{"formula": "Si₂CGe", "sg": "Pm", "xc": "PET-OMat-S (machine-learned potential)", "volume per atom [Å^3/atom]": 15.7}
{"formula": "4H-BaRuO₃", "sg": "P6₃/mmc", "xc": "DFT (PBEsol)", "volume per atom [Å^3/atom]": 13.3, "observed": "BaRuO3 (R-3m): volume = 13.78 Å³/atom (diffraction)"}
{"formula": "CeO", "sg": "R3m", "xc": "DFT (PBEsol)", "remark": "not the ground state", "volume per atom [Å^3/atom]": 19.7}
{"formula": "Bi₃AlN₄", "sg": "P4̄3m", "xc": "DFT (PBE)", "volume per atom [Å^3/atom]": 18.2}
{"formula": "Pd₂GeSi", "sg": "Cm", "xc": "PET-OMat-S (machine-learned potential)", "volume per atom [Å^3/atom]": 15.9}
{"formula": "Ge₇C", "sg": "C2/m", "xc": "GFN1-xTB (tight binding)", "volume per atom [Å^3/atom]": 21.2}
{"formula": "Re₂AgGa", "sg": "P4/mmm", "xc": "DFT (r2SCAN)", "volume per atom [Å^3/atom]": 14.9}
{"formula": "ZrGa3", "sg": "Pm-3m", "xc": "LAK", "volume per atom [Å^3/atom]": 17.9, "observed": "ZrGa3 (I4/mmm): volume = 17.21 Å³/atom (diffraction)"}
{"formula": "cubic SrZrO₃", "sg": "Pm3̄m", "xc": "PET-MAD-S 1.6+D3(BJ) (machine-learned potential)", "volume per atom [Å^3/atom]": 14.1, "observed": "SrZrO3 (Pnma): volume = 13.79 Å³/atom (diffraction)"}
{"formula": "YbSi", "sg": "Cmcm", "xc": "DFT (r2SCAN)", "volume per atom [Å^3/atom]": 22.9}
{"formula": "Cd₄S₃Se", "sg": "Cm", "case": "(001) in-plane biaxial strain of -1.5%", "xc": "Stillinger-Weber (force field)", "volume per atom [Å^3/atom]": 25.0}
{"formula": "hexagonal CdS", "case": "initial structure: wurtzite", "xc": "DFT (r2SCAN)", "volume per atom [Å^3/atom]": 25.5, "observed": "volume = 25.12 Å³/atom (diffraction)"}
{"formula": "CuTlO₂", "sg": "R3̄m", "xc": "DFT (PBEsol)", "volume per atom [Å^3/atom]": 12.1}
{"formula": "In₄GaB₃N₈", "sg": "P3m1", "xc": "DFT (PBEsol)", "volume per atom [Å^3/atom]": 11.2}
{"formula": "GeSiN2", "sg": "R3m", "case": "-2% biaxial strain in the (0001) plane", "xc": "DFT-LDA", "volume per atom [Å^3/atom]": 12.4}
{"formula": "In4B4As3Bi5", "sg": "Pmm2", "xc": "DFT (PBEsol)", "volume per atom [Å^3/atom]": 25.0}